When the (11-20) surface of SrCuAs [P63/mmc] (8.4 Å film) is calculated with DFT-LDA (remark: doubtful: it includes the strain energy of another functional's geometry), the surface energy is 1.03 J m⁻².
We ran hybrid DFT (HSE06) on a neutral vacancy on the In sublattice (VIn) (site 3 of 3) in Au1 In3 Pd4 [P4/mmm] (32-atom supercell, referenced to the pure elements) (remark: doubtful: it includes the strain energy of another functional's geometry) and found that its E_form is 1.50 eV.
We ran hybrid DFT (HSE06) on a free-standing 2D crystal of germanium(II) telluride (GeTe) [R3̄m] (number of layers: 1) and found that its calculated smallest direct gap is 1.223 eV.
When Fe2 Ir3 Zn1(101) surface [P4/mmm] (10.4 Å thick film) is calculated with hybrid DFT (HSE06), the DOS near E_F (about ±0.2 eV) is 0.455 states/eV per atom, the spin polarization around the Fermi energy is -14.34 % and the maximum spin magnetic moment on a single atom is 3.478 μB.
When FePd6Zn5 [C2/m] is calculated with DFT (r2SCAN), the formation energy is -0.51 eV atom⁻¹.
We ran SevenNet-0 (machine-learned potential) on a neutral vacancy on the Ba sublattice (VBa) in Ba1 Bi2 Zn2 [I4/mmm] (25-atom supercell, referenced to the pure elements) and found that its E_form is 2.58 eV.
When Hf1 N2 U1 [P4/mmm] is calculated with MACE-MPA-0 (machine-learned potential), the θ_D from the mean sound velocity is 370.7 K.
We ran r²SCAN-L on a neutral vacancy on the Ir sublattice (VIr) in Al4 Ir1 Ni1 Rh2 [R3̄m] (32-atom supercell, referenced to the pure elements) (remark: doubtful: it includes the strain energy of another functional's geometry) and found that its E_form is 1.58 eV.
We ran HSEsol on a neutral native Zn interstitial (Znᵢ) in Ga4 Ge3 Sr2 Zn1 [P4̄m2] (40-atom supercell) and found that its DOS near E_F (about ±0.4 eV) is 0.267 states/eV per atom.
When a thin film exposing the (001) face of Sb1 Sc1 V1 (around 13 Å in thickness, indices relative to the ordered structure's axes, outermost Sc exchanged for Zr) is calculated with DFT (PBEsol), the average nearest-neighbor distance ⟨d_NN⟩ is 2.717 angstrom, the height difference Δz between the highest and lowest atoms is 11.18 angstrom and the shortest interatomic distance between a substituted site and the remainder of the film is 2.840 angstrom.
We ran HISS on Ge1 Se1 Sn1 Te1(010) surface [Cc] (12.6 Å thick film) and found that its IP is 5.05 eV.
When Au1 Ba2 O4(001) surface [I4/mmm] (12.9 Å thick film) is calculated with DFT (PBEsol), the DOS near E_F (about ±0.2 eV) is 0.139 states/eV per atom.
When a (110)-oriented surface of lanthanum monoxide (LaO) [I4̄3m] (10.5 Å thick film) is calculated with HSEsol (remark: doubtful: it includes the strain energy of another functional's geometry), the surface energy is 0.76 J m⁻².
We ran vdW-DF-cx on Cu1 Ga1 Mn1(101̄0) surface [P6̄2m] (14.1 Å thick film) and found that its WF is 4.29 eV.
We ran PET-OMat-S (machine-learned potential) on Cr2 Ru1 V3(101) surface [P4/mmm] (11.0 Å thick film) and found that its surface energy is 3.07 J m⁻².
When Ag1 Sr2(101) surface [I4/mcm] (10.5 Å thick film) is calculated with DFT (PBEsol), the surface energy is 0.46 J m⁻².
We ran DFT (PBEsol) on the (100) surface of In5PAs2Sb2 [Imm2] (4.4 Å film) and found that its electron affinity is 3.66 eV.
We ran DFT (r2SCAN) on the (110) surface of CrRh4 [I4/m] (4.2 Å film) and found that its WF is 4.49 eV.
We ran optB86b-vdW on a neutral Y-on-Ag antisite defect (YAg) in Ag1 Pd5 Y2 [I4/mmm] (32-atom supercell) and found that its DOS near E_F (about ±0.4 eV) is 0.288 states/eV per atom.
When a neutral vacancy on the vanadium sublattice (v_V) (14-fold site) in Cr1 V4 W3 [P4/mmm] (32-atom supercell) is calculated with DFT (PBEsol), the DOS near E_F (about ±0.4 eV) is 0.958 states/eV per atom.
When Hf1 Li2 Na2 O4 [C2/m] is calculated with DFT (r2SCAN), the unit cell dimension a is 10.90 angstrom, the cell parameter along the b axis is 3.188 angstrom, the c-axis lattice parameter is 7.738 angstrom, the mass per unit volume is 4.732 g/cc, the average nearest-neighbor distance ⟨d_NN⟩ is 2.039 angstrom and the β (conventional cell) is 127.9 °.
When Co1 Fe1 Ga1 [I4mm] is calculated with HSE12s, the magnetic moment is 1.62 μB/atom.
We ran DFT (r2SCAN) on Sr at the K position (SrK) (site 2 of 3) in Au2 K3 P2 Rb1 [Pm] (substituted fraction x = 1/12) and found that its calculated widest band gap in the vicinity of the Fermi level is 1.101 eV and its calculated ε(lowest unoccupied) − ε(highest occupied) is 0.000 eV.
When S at the As position (SAs) in As1 I1 Pb2 [R3m] (substituted fraction x = 1/7) is calculated with DFT (PBEsol), the DOS near E_F (about ±0.4 eV) is 0.223 states/eV per atom.
When Al4 Mo2 Sc1 [I4/mmm] is calculated with HSE12s, the DOS near E_F (about ±0.4 eV) is 0.360 states/eV per atom.
We ran EAM (force field) on Co4Pt6Ni2CuAu3 [P1] and found that its B_0 is 203 GPa.
When praseodymium oxytelluride (Pr₂O₂Te) [I4/mmm] is calculated with DFT (r2SCAN), the calculated electronic band gap is 0.32 eV. In the lab, it shows an optical gap of 2.6 eV (roughly, at an unstated temperature, from a diffuse-reflectance Tauc plot, on a powder).
When a neutral P-on-Hf antisite in HfZr3P4 [Pm-3m] (32-atom cell, from the pure elements) is calculated with r²SCAN+SOC (remark: doubtful), the E_form is 4.45 eV.
We ran HSE12s on the (010) surface of alpha-PbO2 [Pbcn] (11.9 Å film) (remark: doubtful: it includes the strain energy of another functional's geometry) and found that its surface energy is 1.02 J m⁻².
We ran r²SCAN+SOC on Ge at the Al position (GeAl) in Al2 Si2 Sr3 [C2/m] (substituted fraction x = 1/10) (remark: doubtful: it includes the strain energy of another functional's geometry) and found that its energy of substitution is -0.34 eV.
When a (11-20) film of MgLa2HfO6 (about 11 Å thick, with S for the outermost O) is calculated with HSEsol+SOC, the calculated electronic band gap is 4.14 eV.
When ordered Ta₁.₇₅Nb₀.₂₅C [Pm] is calculated with DFT (r2SCAN), the mass per unit volume is 14.10 g/cc, the average nearest-neighbor distance ⟨d_NN⟩ is 2.172 angstrom, the unit cell dimension a is 4.939 angstrom, the cell parameter along the b axis is 3.074 angstrom, the c-axis lattice parameter is 10.92 angstrom and the β (conventional cell) is 90.04 °.